Computed values

According to r²SCAN, orthorhombic RbAgF₂ (space group Pmmn) has a theoretical electronic band gap of 2.31 eV.
According to r²SCAN, KICl2 (space group P63/mmc) has a theoretical electronic band gap of 1.85 eV.
At the r²SCAN level, AgCrGeS4 (space group P2/m) shows a theoretical electronic band gap of 0.44 eV.
According to HSE06, monoclinic RbCuZnI₆ (space group P2) has a theoretical electronic band gap of 1.57 eV.
According to HSE06+D3, beta-Sb₂O₃ has a theoretical electronic band gap of 2.73 eV. Experiment gives it an optical gap of 3.32 eV (taking the transition as direct, at an unstated temperature, by diffuse reflectance, on a powder).
At the r2SCAN+rVV10 level, tetragonal B₅H₉ (space group I4mm) shows a theoretical electronic band gap of 5.89 eV.
At the r2SCAN+rVV10 level, orthorhombic Na₂LiInP₂ (space group Ibam) shows a theoretical electronic band gap of 1.35 eV.
According to HSE06, orthorhombic K₂AuNbO₄ (space group Amm2) has a theoretical electronic band gap of 3.03 eV.